Compound & Space group & Case & observed & Functional & Remark & Result \\
\hline
CoRh4 & I4/m & - & - & r²SCAN & - & unit cell dimension a 5.932 Å; c lattice constant 3.789 Å; ρ 11.72 g cm⁻³; average nearest-neighbor distance ⟨dNN⟩ 2.630 Å; average bond length from Co to its 12 closest atoms 2.655 Å \\
beta-Ge3N4 & P63/m & P substituting for N (site 2 of 2), 1 in 24 & - & r²SCAN & - & unit cell dimension a 8.158 Å; c lattice constant 3.088 Å; average distance from the impurity site to the 3 nearest atoms 2.163 Å; relative variation of the volume per atom 2.854 % \\
iron trigallide & P42/mnm & - & a = 6.263, c = 6.555 Å (tetragonal FeGa3 type, powder, X-ray diffraction) & PBEsol & - & unit cell dimension a 6.175 Å; c lattice constant 6.461 Å \\
Ca2PdSi3Zn4 & P-4m2 & - & - & r²SCAN & - & unit cell dimension a 4.074 Å; c lattice constant 10.68 Å \\
In4SSe2Te3 & Cm & Ge substituting for In (next to 5 Te), 1 in 12 & - & rVV10 & - & unit cell dimension a 7.236 Å; unit-cell parameter b 4.104 Å; c lattice constant 19.87 Å; average distance from the impurity site to the 5 nearest atoms 2.946 Å; relative variation of the volume per atom -2.333 % \\
Ga4Te3S & P-3m1 & - & - & r2SCAN+D3(BJ) & - & unit cell dimension a 3.961 Å; c lattice constant 33.14 Å \\
MgO6PoSr2 & C2/m & substitutional Br impurity at the Po site (Br_Po), 1 of 4 replaced & - & r²SCAN & - & unit cell dimension a 9.843 Å; unit-cell parameter b 5.675 Å; c lattice constant 5.733 Å; average distance from the impurity site to the 6 nearest atoms 1.909 Å; relative variation of the volume per atom -2.119 % \\
CrFeIr6 & Pmma & - & - & r²SCAN & not the ground state & unit cell dimension a 5.393 Å; unit-cell parameter b 3.812 Å; c lattice constant 10.78 Å; ρ 18.91 g cm⁻³; average nearest-neighbor distance ⟨dNN⟩ 2.678 Å; average bond length from Cr to its 12 closest atoms 2.690 Å \\
ordered In0.375Ga0.375Al0.25N & C222 & substitutional B impurity at the Al site (B_Al), 1 of 4 replaced & - & r²SCAN & - & unit cell dimension a 9.148 Å; unit-cell parameter b 9.293 Å; c lattice constant 4.591 Å; average distance from the impurity site to the 4 nearest atoms 1.664 Å; relative variation of the volume per atom -2.970 % \\
N3Sc2Zr & Immm & - & - & r²SCAN & - & unit cell dimension a 3.202 Å; unit-cell parameter b 4.519 Å; c lattice constant 9.603 Å; ρ 5.334 g cm⁻³; average nearest-neighbor distance ⟨dNN⟩ 2.259 Å; shortest interatomic distance 2.259 Å \\
In6Mg6Sr & C2/m & - & - & r²SCAN & - & unit cell dimension a 12.10 Å; unit-cell parameter b 9.854 Å; c lattice constant 6.263 Å \\
CNNbTa & P3m1 & substitutional F impurity at the N site (F_N), 11.1% F doping & - & r²SCAN & - & unit cell dimension a 3.000 Å; c lattice constant 5.775 Å; average distance from the impurity site to the 6 nearest atoms 2.349 Å; relative variation of the volume per atom 0.789 % \\
Rb2ThSnS4 & P2/m & - & - & r²SCAN & - & unit cell dimension a 7.407 Å; unit-cell parameter b 4.246 Å; c lattice constant 7.954 Å \\
ordered CdSn0.5Si0.5As2 & I-42m & substitutional Ag impurity at the Cd site (Ag_Cd), 1 of 8 replaced & - & r²SCAN & - & unit cell dimension a 5.784 Å; c lattice constant 12.38 Å; average distance from the impurity site to the 4 nearest atoms 2.563 Å; relative variation of the volume per atom -0.740 % \\
AcH6Ir & R-3m & - & - & PBEsol & - & unit cell dimension a 4.760 Å; c lattice constant 11.91 Å \\
Rb2Ag4S3 & C2/m & Br substituting for S (site 3 of 3), 1 in 12 & - & r²SCAN & - & unit cell dimension a 18.52 Å; unit-cell parameter b 4.252 Å; c lattice constant 11.84 Å; average distance from the impurity site to the 3 nearest atoms 2.883 Å; relative variation of the volume per atom 1.232 % \\